Q: What does HSE06 give for a neutral Mo vacancy in Mo2N3Zr (#193) (simulation box of 36 atoms)?
A: The density of states within about 0.4 eV of the Fermi level is 0.297 states/eV per atom.

Task: estimate the LDA result for I incorporated on the Te sublattice in C2TeY4 (#11) (1 out of 4).
Answer: density of states within about 0.4 eV of the Fermi level 0.520 states/eV per atom

Q: What does WC give for HfNiAl (P-62m)?
A: The density of states within about 0.4 eV of the Fermi level is 0.474 states/eV per atom.

Q: What does HSE06 give for Co2FeAl (Fm-3m)?
A: The density of states within about 0.4 eV of the Fermi level is 0.336 states/eV per atom, the spin polarisation near the Fermi level is -17.78 % and the largest spin moment on one atom is 3.154 μB.
As measured, CoFe0.5Al0.5 (Pm-3m) has an ordered moment of 2.68 μB (film, 10 nm, for Fe, 300 K, XMCD sum rules).

Task: estimate the r2SCAN+D3(BJ)-ATM result for Nb2Si6Ti (#21).
Answer: density of states within about 0.4 eV of the Fermi level 0.274 states/eV per atom

Q: What does vdW-DF2 give for ScNi8Au3 (R3m)?
A: The density of states within about 0.4 eV of the Fermi level is 1.086 states/eV per atom.

Task: estimate the r2SCAN result for a neutral S vacancy in Hf4SSe (#187) (simulation box of 24 atoms).
Answer: density of states within about 0.4 eV of the Fermi level 0.482 states/eV per atom

Task: estimate the r2SCAN+rVV10 result for Zn substituting for Mg in Mg2YPd5 (I4/mmm) (1 in 8).
Answer: density of states within about 0.4 eV of the Fermi level 0.314 states/eV per atom

Q: What does r2SCAN give for AlGa2N2P (#156)?
A: The density of states within about 0.4 eV of the Fermi level is 0.062 states/eV per atom.

Q: What does HSE06 give for Al2CuPt2Ti (#10)?
A: The density of states within about 0.4 eV of the Fermi level is 0.311 states/eV per atom.

Q: What does r2SCAN+SOC give for a neutral Sn vacancy in CCaLa2Sn (#123) (simulation box of 30 atoms)?
A: The density of states within about 0.4 eV of the Fermi level is 0.388 states/eV per atom.

Q: What does PBEsol give for Rh4Sn3Sr2Zn (#115)?
A: The density of states within about 0.4 eV of the Fermi level is 0.467 states/eV per atom.

Task: estimate the optB88-vdW result for Ba2Sr2Ca3 (R-3m).
Answer: density of states within about 0.4 eV of the Fermi level 1.365 states/eV per atom

Task: estimate the HISS result for a neutral Al-on-Cu antisite (next to 2 Al and 10 Cu) in AlCu7 (#225) (simulation box of 32 atoms).
Answer: density of states within about 0.4 eV of the Fermi level 0.202 states/eV per atom

Task: estimate the r2SCAN result for neutral interstitial P in Ir5P2Y2 (#123) (simulation box of 36 atoms).
Answer: density of states within about 0.4 eV of the Fermi level 0.275 states/eV per atom

Q: What does HSE12s give for Ni4PdTi (#216)?
A: The density of states within about 0.4 eV of the Fermi level is 0.489 states/eV per atom.

Q: What does r2SCAN give for Cu incorporated on the Pd sublattice in MnNb2Pd (#123) (1 out of 8)?
A: The density of states within about 0.4 eV of the Fermi level is 0.732 states/eV per atom.

Task: estimate the HSE06 result for a neutral Cu vacancy in CuGaPd6 (#123) (simulation box of 32 atoms).
Answer: density of states within about 0.4 eV of the Fermi level 0.691 states/eV per atom

Q: What does r2SCAN give for Au incorporated on the Sn sublattice in D019 SnTi3 (#194) (1 out of 6)?
A: The density of states within about 0.4 eV of the Fermi level is 1.088 states/eV per atom.

Q: What does vdW-DF2 give for Mg substituting for Cr in NiCr2Te4 (I41/amd) (1 in 8)?
A: The density of states within about 0.4 eV of the Fermi level is 0.578 states/eV per atom, the spin polarisation near the Fermi level is 20.94 %, the net spin moment of the cell is 16.69 μB and the largest spin moment on one atom is 3.053 μB.

Task: estimate the PBEsol result for In substituting for Sn (next to 3 Ge and 1 Sn) in Sn3Ge3Si2 (Pm) (1 in 12).
Answer: density of states within about 0.4 eV of the Fermi level 0.143 states/eV per atom

Q: What does OFR2 give for a neutral Al vacancy (12-fold site) in NbCoAl5 (P4/mmm) (28-atom cell)?
A: The density of states within about 0.4 eV of the Fermi level is 0.411 states/eV per atom.

Task: estimate the r2SCAN result for a neutral Ir vacancy in Ir2MoTa (#123) (simulation box of 32 atoms).
Answer: density of states within about 0.4 eV of the Fermi level 0.727 states/eV per atom

Q: What does vdW-DF3-opt1 give for PbSiGe6 (I-4)?
A: The density of states within about 0.4 eV of the Fermi level is 0.075 states/eV per atom.